Computed values

At the r2SCAN level, InZn₂Pd₃ in No. 123 (-1.2% strain applied along the [100] axis) shows an average volume per atom of 15 A^3/atom.
According to PBEsol, KAlTe2 in P42/m (+3% biaxial strain in the (001) plane) has an average volume per atom of 49 A^3/atom.
According to MACE-MPA-0 (machine-learned potential), Ba2ZnAsBi in Cmc21 has an average volume per atom of 36 A^3/atom.
As measured, unstrained Sr3SiO (Pnma) has a volume of 25.54 Å³/atom (diffraction). At the PBEsol level, orthorhombic antiperovskite Sr₃SiO (under biaxial strain of -1.2% in the (001) plane) shows an average volume per atom of 25 A^3/atom.
Experimentally, C7H10O5 (P1) at ambient pressure has a volume of 8.71 Å³/atom (100 K, diffraction). According to r²SCAN+D3(BJ), C₇H₁₀O₅ in No. 1 (at p = 1 GPa) has an average volume per atom of 8 A^3/atom.
According to PBEsol, TiMnCoGa in F-43m (-0.8% biaxial strain in the (001) plane) has an average volume per atom of 12 A^3/atom.
According to SevenNet-0 (machine-learned potential), Al₅Cu₃ in No. 12 (at p = 4 GPa) has an average volume per atom of 14 A^3/atom.
At the r2SCAN level, AlGa₂In₄As₇ in No. 5 shows an average volume per atom of 26 A^3/atom.
According to PET-MAD-S 1.6 (machine-learned potential), Ti₂ZrPb₃O₉ in No. 6 (+1.6% strain applied along the [001] axis) has an average volume per atom of 14 A^3/atom.
According to MACE-MPA-0 (machine-learned potential), ZnMg₂Ge₂O₇ in No. 113 has an average volume per atom of 13 A^3/atom.
At the SevenNet-l3i5 (machine-learned potential) level, HgMg7S6Se2 in P3m1 shows an average volume per atom of 25 A^3/atom.
According to r²SCAN+D3(BJ), AuPS₂ in No. 6 has an average volume per atom of 22 A^3/atom.
At the r2SCAN level, Ni₁₂CoSn₃ in No. 123 shows an average volume per atom of 12 A^3/atom.
Experiment gives SiS2 (I-42d) at ambient pressure a volume of 21.34 Å³/atom (diffraction). At the MS1 level, tetragonal SiS2 in I-42d (at 3 GPa) shows an average volume per atom of 21 A^3/atom.
According to PBEsol, Co5NiCu in I4mm has an average volume per atom of 11 A^3/atom.
At the r2SCAN level, Pd₆SiSb in No. 123 shows an average volume per atom of 15 A^3/atom.
According to rVV10, C4H5NO4Se in P-1 (+1.6% uniaxial strain along [010]) has an average volume per atom of 11 A^3/atom.
At the PBEsol level, Ba2Pt3HgSn4 in P-4m2 shows an average volume per atom of 25 A^3/atom.
At the HSE06 level, AlAgPtMo in No. 216 shows an average volume per atom of 16 A^3/atom.
At the rev-vdW-DF2 level, AgSnGaF6 in P3 (-0.75% biaxial strain in the (0001) plane) shows an average volume per atom of 14 A^3/atom.
According to PET-MAD-S 1.6 (machine-learned potential), CGe13Si2 in P3m1 (+2% biaxial strain in the (0001) plane) has an average volume per atom of 22 A^3/atom.
At the r2SCAN level, chalcopyrite CdSnP2 in I-42d (-3% biaxial strain in the (001) plane) shows an average volume per atom of 25 A^3/atom.
At the LDA level, SnSi₄C in No. 44 (under biaxial strain of -2.4% in the (001) plane) shows an average volume per atom of 17 A^3/atom.
According to MACE-MPA-0 (machine-learned potential), GaPb₂NaO₄ in No. 121 has an average volume per atom of 18 A^3/atom.